DFT results

Calculations on RhTa in P4/nmm, #129 with GGA-PBEsol (remark: doubtful) yield a mean Fermi velocity ⟨v$_{F}$⟩ of 3.917 10⁵ m/s.

With GW (G₀W₀@HSE06), we obtain for rhombohedral Sb2Te3 in R-3m (+2.4% shear strain between [11-20] and [1-100]) a computed bandgap energy of 0.31 eV. Experiment gives unstrained Sb2Te3 (rhombohedral, R-3m) a band gap of 0.3 eV.

With MACE-MPA-0 (machine-learned potential), we obtain for Si$_{2}$GeO$_{6}$ in C222, #21 a ΔH$_{f}$ of -2.55 eV/atom.

Calculations on Al$_{6}$W$_{2}$Ti in C222, #21 (at 12 GPa) with SCAN yield a density of states within about 0.2 eV of the Fermi energy of 0.753 states/eV per atom.

With OFR2, we obtain for V3Mo2 in R-3m (+3% uniaxial strain along [11-20]) a computed bandgap energy of 0.00 eV.

Calculations on Sb$_{3}$SeS in Cmcm, #63 with r²SCAN+D3(BJ) (remark: doubtful) yield a density of states within about 0.2 eV of the Fermi energy of 0.290 states/eV per atom.

Calculations on C$_{48}$H$_{20}$Cl$_{4}$ in P$\bar{1}$, #2 (at 4 GPa) with r²SCAN+D3(BJ) yield a mean atomic volume of 8.7 Å³/atom. As measured, C48H20Cl4 (P-1) at ambient pressure has a volume of 10.75 Å³/atom (200 K, diffraction).

With MS2, we obtain for K2TaBr6 in Fm-3m (+0.75% biaxial strain in the (001) plane) a density of states within about 0.2 eV of the Fermi energy of 1.006 states/eV per atom.

Calculations on CaTeF6 in Immm (on the lattice of SrTeF6) with HSE yield a computed bandgap energy of 5.66 eV.

With r²SCAN, we obtain for Pb$_{3}$SSe$_{2}$ in P$\bar{3}$m1, #164 (remark: doubtful) a hole conductivity effective mass (directional harmonic mean) of 0.140 m_e.

With PET-OMAD-S (machine-learned potential), we obtain for Ge$_{6}$Si$_{5}$C$_{3}$ in Cm, #8 a ΔH$_{f}$ of 0.30 eV/atom.

With PBEsol+DMFT, we obtain for InPt$_{5}$Co$_{4}$ in P4/mmm, #123 a maximum dynamically screened moment of a d shell in the paramagnetic state of 1.481 μB, a largest instantaneous d-shell magnetic moment of 1.861 μB and a ratio of the quasiparticle effective mass to the band mass of 3.478.

With PET-OMat-S (machine-learned potential), we obtain for PbPd$_{2}$ in P6$_{3}$/mmc, #194 a mean atomic volume of 18.6 Å³/atom.

With GGA-PBEsol, we obtain for SmFe2C2 (samarium iron carbide) in I4/mmm a density of 8.245 g/cm³, an average nearest-neighbour interatomic distance of 2.105 Å, an a-axis length of 3.416 Å, a lattice parameter c of 9.875 Å and a mean bond length between the Sm site and its 22 nearest neighbours of 3.073 Å.

With r²SCAN, we obtain for quaternary Heusler GaCoFeMn (ε$_{biax}$ = -0.75% in the (001) plane) a computed bandgap energy of 0.00 eV.

With HSE, we obtain for Ir$_{8}$Fe in I4/mmm, #139 ((001)-plane biaxial strain: +3%, cell clamped out of plane) a magnetic moment per atom of 0.12 μ_B/atom.

Calculations on Cu$_{2}$CaO$_{3}$ in Pmmn, #59 (-1.5% [100] uniaxial strain) with GGA-PBEsol yield a density of states within about 0.4 eV of the Fermi energy of 0.282 states/eV per atom, a strain-induced change in total energy of 1.336 meV atom⁻¹ and an applied uniaxial stress (σ > 0 for tension) of -2.287 GPa.

Calculations on Zr$_{3}$Te$_{2}$Se in R32, #155 with M06-SX yield a computed bandgap energy of 0.00 eV.

With TASK, we obtain for chalcopyrite silver gallium diselenide (under +1.5% shear between [110] and [001]) a computed lowest direct bandgap of 1.504 eV. When unstrained AgGaSe2 (I-42d) is measured, the band gap is 1.83 eV.

Calculations on Zn$_{4}$Si$_{3}$GeO$_{12}$ in P$\bar{1}$, #2 (at 5 GPa) with GGA-PBEsol yield a mean atomic volume of 8.4 Å³/atom.

With MACE-MPA-0 (machine-learned potential), we obtain for Ag4CoAl5 in P4/mmm a ΔH$_{f}$ of -0.14 eV/atom.

With r²SCAN, we obtain for Co$_{2}$Sr$_{2}$O$_{5}$ in P4/mmm, #123 a mean atomic volume of 12.5 Å³/atom. In experiments on Co2Sr2O5 (Ima2), the volume is 13.36 Å³/atom (diffraction).

With HSE, we obtain for CsBe4As2P in C2/m a mean bond length between the Cs site and its 18 nearest neighbours of 3.764 Å.

With LDA, we obtain for Al$_{3}$Mn$_{4}$Ti$_{2}$ in P$\bar{3}$m1, #164 a density of states within about 0.2 eV of the Fermi energy of 0.637 states/eV per atom, a spin polarisation near the Fermi level of -80.11 %, a maximum spin magnetic moment on a single atom of 1.319 μB, a magnetocrystalline anisotropy energy (positive for an easy axis) of 0.026 meV atom⁻¹, a magneto-crystalline anisotropy energy (MAE) per volume (positive values favour an easy axis) of 0.323 MJ/m³ and an element-resolved orbital moment for the most magnetic element of 0.037 μB.

With GGA-PBEsol, we obtain for TiCdBaSe$_{4}$ in P2$_{1}$/m, #11 a mean atomic volume of 27.5 Å³/atom.

Calculations on Mg2Cd2S2TeSe in Pm with r²SCAN yield a mean atomic volume of 27.2 Å³/atom.

With PET-OMat-S+D3(BJ) (machine-learned potential), we obtain for BiAlCl6 in R-3 a Hill shear modulus of 20.43 GPa, a VRH-averaged elastic modulus E of 50.65 GPa, an elastic stiffness coefficient c$_{11}$ of 57.17 GPa, an elastic stiffness coefficient c$_{12}$ of 11.94 GPa, an elastic stiffness coefficient c$_{13}$ of 23.52 GPa and an elastic stiffness coefficient c$_{33}$ of 62.17 GPa.

Calculations on Zr$_{4}$NO in I4$_{1}$md, #109 (-2% [001] uniaxial strain) with TPSS yield a computed bandgap energy of 0.00 eV.

With SevenNet-0 (machine-learned potential), we obtain for CuNi$_{4}$La$_{2}$Si$_{3}$ in P$\bar{4}$m2, #115 a bulk modulus B$_{0}$ of 115 GPa.

With HSE, we obtain for AuAgRh$_{2}$Ba$_{4}$N$_{2}$ in P4/mmm, #123 (P4/mmm chemical order, 100% hetero-pairs) a computed bandgap energy of 0.00 eV.

Calculations on AuAgCs$_{2}$S$_{2}$ in P$\bar{6}$m2, #187 with GGA-PBEsol yield an elastic stiffness coefficient c$_{44}$ of 15.40 GPa, a ν$_{VRH}$ of 0.340, a speed of sound (longitudinal, polycrystalline) of 3.053 km s⁻¹, a transverse sound velocity v$_{t}$ of the polycrystalline aggregate of 1.503 km s⁻¹ and an elastic Debye temperature θ$_{D}$ of 165.2 K.

With r²SCAN, we obtain for an atomically thin sheet of ZrSe$_{3}$ (zirconium triselenide) (biaxial strain ε$_{∥}$ = +1.2%) a strain-induced change in total energy of 2.451 meV atom⁻¹ and a mean in-plane stress (σ$_{xx}$ + σ$_{yy}$)/2 (negative in compression) of 1.308 N/m.